First-principles data

According to GGA-PBEsol, Al2O5Si (Cmcm, orthorhombic) has a computed band gap of 5.6 eV. Experiment gives Al2O5Si (Pnma) a band gap of 9.1 eV (single crystal, XPS valence edge plus core-level electron energy loss onset).
According to rev-vdW-DF2, GeSi7C4 (P3m1) has a computed band gap of 0.0 eV.
According to HSE06@PBE, AlIn3N4 (Pm, monoclinic) (-1.5% [010] uniaxial strain) has a computed band gap of 1.2 eV.
At the HSE level, vacancy-ordered double perovskite Cl6Rb2Sn (Fm-3m, cubic) (+3% uniaxial deformation along [110], cell otherwise fixed) shows a computed band gap of 3.9 eV. Measurements on unstrained Cl6Rb2Sn (Fm-3m) find an optical gap of 4.42 eV (powder, diffuse reflectance).
According to GGA-PBE, antifluorite K2Te (+3.6% shear deformation between [001] and [110]) has a computed band gap of 2.1 eV.
At the AM05 level, LuPb2TaO6 (P4/mmm) shows a computed band gap of 1.1 eV.
At the GGA-PBE level, Rb2MnSe2 (Ibam) shows a computed band gap of 1.2 eV.
According to MS2, Ge3SnTe4 (Pm, monoclinic) (biaxially strained by +3% in the (001) plane) has a computed band gap of 0.4 eV.